DFT results

crystal & symmetry & system & experimental value & functional & remark & result \\
\hline
Cd$_{3}$ZnSe$_{4}$ & P3m1 & biaxial ε$_{∥}$ = -1.5%, (0001) plane & - & PBE & - & average electron effective mass 0.08 m_0 \\
BaSnS$_{2}$ & P2$_{1}$/c & +2% uniaxial deformation along [010] & unstrained BaSnS2 (monoclinic, P21/c): band gap = 2.4 eV & r2SCAN & - & theoretical electronic band gap 1.9 eV \\
Cd$_{4}$SeTe$_{3}$ & R3m & biaxial ε$_{∥}$ = +2%, (10-10) plane & - & optB88-vdW & - & E$_{strain}$ 4.609 meV per atom; average in-plane stress (σ$_{xx}$ + σ$_{yy}$)/2 (tensile > 0) 1.040 GPa \\
Ga$_{3}$PAs$_{2}$ & Imm2 & lattice fixed to that of In$_{3}$PAs$_{2}$ & - & PBE & without LO-TO splitting & highest Γ-point phonon frequency 246 cm^-1 \\
HfZrS3Se & P3m1 & - & - & MACE-MPA-0+D3(BJ) (machine-learned potential) & - & Hill shear modulus 24.08 GPa; aggregate Young's modulus Y (VRH) 60.30 GPa; C11 140.6 GPa; C12 26.99 GPa; C13 10.40 GPa; C33 45.33 GPa \\
GaAs & - & - & shear modulus = 46.6 GPa, Young's modulus = 120 GPa (zincblende), C11 = 118.8 GPa (single crystal, 298 K, adiabatic), C12 = 53.7 GPa (cubic, single crystal), C44 = 59.4 GPa (at room temperature, on a single crystal) & Tersoff (force field) & - & Hill shear modulus 38.61 GPa; aggregate Young's modulus Y (VRH) 98.58 GPa; C11 123.9 GPa; C12 48.31 GPa; C44 39.18 GPa \\
Co$_{5}$Ge$_{2}$Si$_{3}$ & P4/mmm & - & - & rev-vdW-DF2 & - & electronic DOS in a window of about ±0.2 eV centered on the Fermi energy 0.661 states/eV per atom; spin polarisation in the vicinity of the Fermi level -24.73 %; largest local magnetic moment (spin contribution) 0.517 Bohr magnetons \\
MoSSe & - & 2D sheet, both in-plane lattice constants changed by +2% & - & PBE & without LO-TO splitting & highest Γ-point phonon frequency 419 cm^-1 \\
Hf$_{3}$N$_{4}$ & I-43d & - & Hf3N4 (cubic Th3P4 type, I-43d): band gap = 1.8 eV (nearly direct; spectroscopy combined with theory, soft X-ray spectroscopy) & r2SCAN+rVV10 & - & theoretical electronic band gap 2.2 eV \\
Y$_{3}$Sc$_{2}$AlN$_{6}$ & Cm & - & - & rSCAN & - & average electron effective mass 0.25 m_0 \\
Sb2TiAlO6 & Pmm2 & at 2.5 GPa & - & PBE & - & electronic DOS in a window of about ±0.2 eV centered on the Fermi energy 0.247 states/eV per atom; spin polarisation in the vicinity of the Fermi level 46.22 %; largest local magnetic moment (spin contribution) 0.441 Bohr magnetons \\
ferroelectric LiTaO$_{3}$ & - & biaxial ε$_{∥}$ = -2.4%, (11-20) plane & unstrained LiTaO3 (R3c): smallest direct gap = 4.9 eV (298 K) & HSE06@PBE & - & theoretical min. direct gap 5.819 eV \\